According to rev-vdW-DF2, RhSn2 (Fm-3m) has a V/N of 22.6 Å^3/atom. Experiment gives RhSn2 (I4/mcm) a volume of 19.37 Å³/atom (diffraction).